{"formula": "(10-14) rhombohedral Al10MgO16 surface", "sg": "R3m, no. 160", "xc": "r2SCAN+rVV10", "remark": "may be polar", "surface energy σ [J/m2]": 2.1}
{"formula": "LiMgVO4", "sg": "Cmcm", "xc": "the RPA on formation and cohesion (on r2SCAN's orbitals)", "RPA energy of formation ΔEf [eV/atom]": -2.65}
{"formula": "orthorhombic Ge3Zr", "sg": "Cmcm, no. 63", "xc": "r2SCAN meta-GGA", "total magnetic moment per atom [μB/atom]": 0.0}
{"formula": "tetragonal BiIn2Pt9", "sg": "P4/mmm, no. 123", "xc": "r2SCAN meta-GGA", "bulk modulus K [GPa]": 207}
{"formula": "Sc3S", "sg": "Cmcm", "xc": "r2SCAN meta-GGA", "remark": "the magnetic order is undecided", "maximum local magnetic moment [μ_B]": 0.16, "magnetization [T]": 0.00, "absolute value of the spin polarization at EF [%]": 0.00, "energy of the lowest non-ferromagnetic order relative to the ferromagnetic state [meV per magnetic atom]": -2}
{"formula": "K3MgCo2F9", "sg": "P4/mmm", "case": "u: 6.0, double counting: following, bands: pbesol, kelvin: 600", "xc": "PBEsol+DMFT at 600 K with U = 6 eV, paramagnetic", "largest screened local moment along one axis from paramagnetic DMFT [μ_B]": 2.91, "maximum root-mean-square z component of the instantaneous local moment in DMFT [μ_B]": 2.93}
{"formula": "rock-salt BiY", "sg": "Fm-3m, no. 225", "xc": "r2SCAN+rVV10", "bulk modulus K [GPa]": 60}
{"formula": "monoclinic BeF4Na2", "sg": "P21/c, no. 14", "xc": "r2SCAN meta-GGA", "bulk modulus K [GPa]": 42}
{"formula": "tetragonal Fe7Ga", "sg": "I4/mmm, no. 139", "xc": "r2SCAN meta-GGA", "atomic volume [A^3/atom]": 12}
{"formula": "orthorhombic Fe6O13Sr4", "sg": "Iba2, no. 45", "xc": "HSE06 hybrid DFT", "ΔHf [eV/atom]": -2.2}
{"formula": "orthorhombic FeGaMgO4", "sg": "Imma, no. 74", "case": "start: r²SCAN", "xc": "DFT (r2SCAN)", "band gap of the r2SCAN starting point for G0W0 [eV]": 1.11}
{"formula": "Ruddlesden-Popper Mo2O7Sr3", "xc": "r2SCAN meta-GGA", "computed bandgap [eV]": 0.0}
{"formula": "triclinic MgMo3S4", "sg": "P-1, no. 2", "xc": "AMSET (on r2SCAN's bands)", "μe in the photovoltaic cell [cm² V⁻¹ s⁻¹]": 32.8, "μh in the photovoltaic cell [cm² V⁻¹ s⁻¹]": 14.4}
{"formula": "triclinic CoLi5Mn2Ni2O10", "sg": "P1, no. 1", "xc": "r2SCAN+U", "atomic volume [A^3/atom]": 8}
{"formula": "rhombohedral Fe5Ge2", "sg": "R-3m, no. 166", "xc": "r2SCAN meta-GGA", "maximum local magnetic moment [μ_B]": 2.73, "magnetization [T]": 1.69, "absolute value of the spin polarization at EF [%]": 30, "energy of the lowest non-ferromagnetic order relative to the ferromagnetic state [meV per magnetic atom]": 53}
{"formula": "AlB2-type B2Sc", "xc": "r2SCAN meta-GGA", "ΔHf [eV/atom]": -0.9, "measured": "formation enthalpy -307 kJ/mol (298 K, solute-solvent drop calorimetry)"}
{"formula": "MgCdSn2As4", "sg": "I-4", "xc": "r2SCAN+rVV10", "atomic volume [A^3/atom]": 28}
{"formula": "Tl2Fe(SO4)2·6H2O", "sg": "P21/c", "xc": "r2SCAN+U", "shear modulus [GPa]": 9, "E-modulus [GPa]": 24}
{"formula": "elpasolite AlF6K2Na", "xc": "r2SCAN meta-GGA", "theoretical density [g/cc]": 3.04, "formation energy ΔEcp relative to the most competing phases [meV per atom]": -47, "cohesive energy per atom [eV/atom]": 4.64, "measured": "density 3.002 g/cm³ (elpasolite, calculated from X-ray cell)"}
{"formula": "tetragonal Co2Si2Zr", "sg": "I4/mmm, no. 139", "xc": "the RPA on a reaction (on r2SCAN's orbitals)", "energy released on reaction with solid S (RPA) [eV per S atom]": 1.93}
{"formula": "rhombohedral O6RuSr3", "sg": "R-3, no. 148", "xc": "r2SCAN+U", "bulk modulus K [GPa]": 99}
{"formula": "Sr6HfSe8", "sg": "Fm-3m", "xc": "r2SCAN+rVV10", "ΔHf [eV/atom]": -2.2}
{"formula": "orthorhombic PdY3", "sg": "Pnma, no. 62", "xc": "r2SCAN meta-GGA", "bulk modulus K [GPa]": 54}
{"formula": "orthorhombic AsRhTi", "sg": "Pnma, no. 62", "xc": "r2SCAN meta-GGA", "total magnetic moment per atom [μB/atom]": 0.0}
{"formula": "(100) tetragonal NbNiO6Sr2 surface", "sg": "I4/m, no. 87", "xc": "r2SCAN meta-GGA", "surface energy σ [J/m2]": 1.3}
{"formula": "wurtzite-derived N2TiZn", "xc": "r2SCAN meta-GGA", "ΔHf [eV/atom]": -1.1}
{"formula": "(111) cubic S2Sn surface", "sg": "Fd-3m, no. 227", "xc": "r2SCAN meta-GGA", "surface energy σ [J/m2]": 0.4}
{"formula": "Bi12TiO20", "sg": "I23", "xc": "r2SCAN meta-GGA", "total magnetic moment per atom [μB/atom]": 0.0}
{"formula": "monoclinic BrClTe", "sg": "P21/c, no. 14", "xc": "r2SCAN+rVV10", "theoretical density [g/cc]": 4.42, "formation energy ΔEcp relative to the most competing phases [meV per atom]": 141, "cohesive energy per atom [eV/atom]": 2.13}
{"formula": "(210) orthorhombic MnSiZr surface", "sg": "Pnma, no. 62", "xc": "r2SCAN meta-GGA", "E_vac − EF [eV]": 4.3}
{"formula": "chalcopyrite CuGaTe2", "sg": "I-42d, no. 122", "case": "spin-unpolarized", "xc": "r2SCAN+rVV10", "theoretical density [g/cc]": 6.00, "cohesive energy per atom [eV/atom]": 3.36, "measured": "CuGaTe2 (I-42d): cohesive energy 3.239 eV per atom (heat of atomization); CuGaTe2 (chalcopyrite, I-42d): density 5.99 g/cm³"}
{"formula": "orthorhombic H2O2Zn", "sg": "P212121, no. 19", "xc": "r2SCAN+rVV10", "computed bandgap [eV]": 3.3}